rhombohedral BiFeO3 (R3c, #161), -0.5% uniaxial strain along [0001] | TM | largest spin moment on one atom: 3.761 μB | energy relative to the unstrained cell: 0.191 meV/atom | uniaxial stress, positive in tension: -0.685 GPa; vs experiment: BiFeO3 (R3c): ordered moment 3.9 μB (for Fe, give or take 0.2, including the spin that spreads onto neighbouring oxygen, at 5 K, by inelastic neutron scattering, on a single crystal)
In3BiTa4O16 (P1) | r2SCAN+D3(BJ)-ATM | mean electron mass: 1.36 m_e
SrPdP (I41md, #109) | r²SCAN | energy of formation: -1.11 eV/atom
TlHBr (Immm, #71) | r²SCAN | energy of formation: -0.68 eV/atom
Cr3Si (Pm-3n), -2.4% biaxial strain in the (001) plane | PET-OMat-S (machine-learned potential) (remark: without LO-TO splitting) | top optical phonon: 457 cm-1
Al5P4As (I-4m2, #119), -1.2% uniaxial strain along [100] | r²SCAN | lattice constant c: 27.71 Å | density: 2.663 g/cm³ | mean distance to the nearest neighbour: 2.373 Å | shortest distance from As to its first shell of neighbours: 2.424 Å | longest distance from As to its first shell of neighbours: 2.431 Å | mean transverse strain: 0.294 %
GaNbO4 (F-43m, #216) | WC | bulk modulus: 87 GPa
CaCdO2 (R-3m, #166) | LDA | volume: 12.7 Å³/atom
Ta3Ge5As (C2, #5) | PET-OMat-S (machine-learned potential) | volume: 16.6 Å³/atom
CaPbS2 (C2/m, #12) | PBEsol (remark: doubtful) | mean electron mass: 0.53 m_e
KMgBiCl6 (P312, #149) | PET-MAD-S 1.6 (machine-learned potential) | lowest optical phonon at the zone centre (negative if imaginary): 35.57 cm⁻¹
Be (P63/mmc, #194) | SCAN+rVV10 | density of states within about 0.2 eV of the Fermi level: 0.063 states/eV per atom | Drude plasma energy (mean over directions): 5.759 eV | Drude plasma energy (in the basal plane): 6.079 eV | Drude plasma energy (along c): 5.058 eV | resistivity times mean free path, ρλ (mean over directions): 19.68 10⁻¹⁶ Ω m² | resistivity times mean free path, ρλ (in the basal plane): 18.22 10⁻¹⁶ Ω m²
MnVCo6Ga4 (C2/m, #12) | r²SCAN (remark: doubtful) | density of states within about 0.4 eV of the Fermi level: 0.498 states/eV per atom | spin polarisation near the Fermi level: 13.28 % | highest zone-centre vibration of the computed cell: 306.8 cm⁻¹ | largest spin moment on one atom: 3.332 μB | energy of mixing from MnCo3Ga2 and VCo3Ga2 in the Cmmm structure: -16.66 meV/atom
CoPd (P4/mmm) | MACE-MPA-0 (machine-learned potential) | highest zone-centre vibration of the computed cell: 231.1 cm⁻¹
Ca2CdO3 (Immm, #71) | mTASK (remark: doubtful) | hole mass (harmonic mean over directions): 1.196 m_e
TaVB4 (P6/mmm, #191), 1 + 1 superlattice | r²SCAN | density: 9.010 g/cm³ | mean distance to the nearest neighbour: 1.960 Å | lattice constant a: 3.045 Å | lattice constant c: 6.313 Å | mean distance from Ta to its 12 nearest neighbours: 2.419 Å | mean distance from V to its 12 nearest neighbours: 2.308 Å
GePb2Si2C4Sn (P1, #1) | PBEsol | hole mass (harmonic mean over directions): 0.136 m_e | shear modulus (Hill average): 78.42 GPa | Young's modulus (Hill average): 193.3 GPa | highest zone-centre vibration of the computed cell: 732.0 cm⁻¹ | energy of mixing from GeSi4C4Sn and GePb4C4Sn in the I-4 structure: 26.82 meV/atom | Poisson's ratio (Hill average): 0.233
TeAsI (P3m1, #156) | r2SCAN+D3(BJ) (remark: doubtful) | mean electron mass: 0.89 m_e
In2Ga4PAs5 (Pmm2, #25), -3.6% uniaxial strain along [001] | B3LYP | computed smallest direct gap: 0.803 eV | energy relative to the unstrained cell: 7.571 meV/atom | uniaxial stress, positive in tension: -2.569 GPa
chalcopyrite AgInSe2 (I-42d) | HSE06 | volume: 28.3 Å³/atom; vs experiment: volume 27.27 Å³/atom (diffraction)
InAl5As6 (C222, #21) | PET-OMAD-S (machine-learned potential) (remark: without LO-TO splitting) | top optical phonon: 369 cm-1
Ca5Mg (P4/mmm, #123) | PBEsol | bulk modulus: 20 GPa
BeCuAgGeS4 (I-4) | r²SCAN (remark: without LO-TO splitting) | top optical phonon: 533 cm-1
NiIr2 (P-3m1, #164) | PBEsol | density of states within about 0.2 eV of the Fermi level: 1.307 states/eV per atom | mean Fermi velocity: 3.904 10⁵ m/s | shear modulus (Hill average): 181.3 GPa | Young's modulus (Hill average): 460.5 GPa | elastic constant C11: 629.6 GPa | elastic constant C12: 225.0 GPa
HfIn2Tl (I-4m2, #119) | PBEsol | volume: 22.1 Å³/atom
Fe9Al2Zn (P-3m1, #164) | PBEsol | volume: 11.6 Å³/atom
AlGa3TiO8 (Cm), at 15 GPa | r²SCAN | lattice constant a: 11.34 Å | lattice constant b: 2.950 Å | lattice constant c: 9.375 Å | density: 5.322 g/cm³ | mean distance to the nearest neighbour: 1.827 Å | shortest distance from Ti to its first shell of neighbours: 1.856 Å
Co4Ti3Ni (Im-3m) | PBEsol | density of states within about 0.2 eV of the Fermi level: 0.970 states/eV per atom | spin polarisation near the Fermi level: -22.86 % | shear modulus (Hill average): 55.94 GPa | Young's modulus (Hill average): 153.9 GPa | elastic constant C11: 233.8 GPa | elastic constant C12: 193.8 GPa
CdGaPSe (R3m, #160) | PBEsol | bulk modulus: 66 GPa
Nb3B4 (Immm, #71), +3% shear strain between [010] and [001] | optPBE-vdW | density of states within about 0.2 eV of the Fermi level: 0.315 states/eV per atom | energy relative to the unstrained cell: 6.572 meV/atom | shear stress: 6.601 GPa
Pd2CuGa (P4/mmm, #123) | HSE06 | energy of formation: -0.63 eV/atom
Pt3Cu (I4/mmm, #139), on the lattice of Co3Cu | PBEsol | density of states within about 0.2 eV of the Fermi level: 0.773 states/eV per atom | mean Fermi velocity: 3.875 10⁵ m/s